Computed values

Formula & Space group & measured & Functional & Remark & Cell volume per atom [Å3/atom] \\
\hline
orthorhombic BaMgF4 (barium magnesium fluoride) & #36 & volume = 14.53 Å³/atom (250 K, diffraction) & vdW-DF2 & - & 15.4 \\
C15b ZrNi5 & - & - & r2SCAN+rVV10 & - & 12.1 \\
seligmannite (PbCuAsS3) & - & volume = 22.44 Å³/atom (diffraction) & PBE+D3 & - & 21.9 \\
monoclinic Tl2Te3 (dithallium tritelluride) & #9 & volume = 32.91 Å³/atom (diffraction) & DFT (r2SCAN) & - & 36.6 \\
CuAl2O4 & Fd-3m & volume = 9.33 Å³/atom (diffraction) & rev-vdW-DF2 & - & 9.6 \\
cubic Laves phase CePt2 & - & - & rVV10 & - & 20.1 \\
Na3Sn2ClF6 & R-3c & - & DFT (LDA) & - & 15.4 \\
long-period superstructure ε-Cu3Sn & - & volume = 14.27 Å³/atom (293 K, diffraction) & revPBE & - & 15.0 \\
γ-silicon nitride & #227 & Si3N4 (P63/m): volume = 10.40 Å³/atom (295 K, diffraction) & AM05 & - & 8.3 \\
monoclinic K1 S4 Si1 Yb1 & #4 & volume = 24.10 Å³/atom (298 K, diffraction) & PBE0 & - & 24.8 \\
orthorhombic Cs3 Cu2 I5 & #62 & volume = 42.57 Å³/atom (diffraction) & RPBE & it relaxed far from the starting structure & 52.9 \\
C14 Laves phase NbFe2 & P63/mmc & - & RPBE & - & 13.5 \\
MgFe2O4 & Imma & MgFe2O4 (P4122): volume = 9.98 Å³/atom (diffraction) & optB88-vdW & - & 10.4 \\
cubic perovskite barium titanate & - & volume = 12.86 Å³/atom (diffraction) & PBE+D3 & - & 12.7 \\
orthorhombic S3 Ta1 Tl1 & #62 & volume = 22.97 Å³/atom (diffraction) & revPBE & it relaxed far from the starting structure & 31.6 \\
cubic boron arsenide & #216 & volume = 13.63 Å³/atom (diffraction) & LAK & - & 14.1 \\
cubic HgF2 (mercuric fluoride) & #225 & volume = 14.17 Å³/atom (diffraction) & SCAN & - & 14.1 \\
n = 2 Ruddlesden–Popper Sr3Ti2O7 & - & volume = 12.92 Å³/atom (diffraction) & DFT (PBEsol) & - & 12.7 \\
double perovskite strontium yttrium tantalate & - & volume = 14.04 Å³/atom (293 K, diffraction) & B3LYP & - & 14.4 \\
α-yttrium trialuminide & - & - & optB86b-vdW & - & 19.5 \\
ThCr2Si2-type LaPd2As2 & - & - & r2SCANh & - & 19.4 \\
ilmenite iron(II) titanate & - & volume = 10.53 Å³/atom (diffraction) & PBE0 & - & 10.5 \\
rock salt potassium bromide & #225 & volume = 35.94 Å³/atom (diffraction) & RPBE & - & 41.5 \\
orthorhombic Ga1 Y1 & #63 & volume = 23.79 Å³/atom (diffraction) & revPBE & - & 24.6 \\
rhombohedral LaAlO3 & R-3c & volume = 10.85 Å³/atom (diffraction) & hybrid DFT (HSE06) & - & 10.8 \\
skutterudite CeOs4P12 & - & - & B3LYP & - & 16.1 \\
chalcopyrite cadmium silicon arsenide & - & - & PBE+D3 & - & 23.7 \\
orthorhombic CrOCl (chromium(III) oxychloride) & #59 & - & PBE0 & - & 17.9 \\
rock-salt AgF & Fm-3m & volume = 14.89 Å³/atom (diffraction) & LAK & - & 15.6 \\
benitoite (BaTiSi3O9) & - & volume = 13.31 Å³/atom (diffraction) & optB86b-vdW & - & 13.5 \\
hexagonal holmium manganite & #185 & volume = 12.43 Å³/atom (diffraction) & PBE+U & - & 12.8 \\
monoclinic Bi1 O8 Se2 V1 & #14 & volume = 13.71 Å³/atom (293 K, diffraction) & LAK & - & 14.3 \\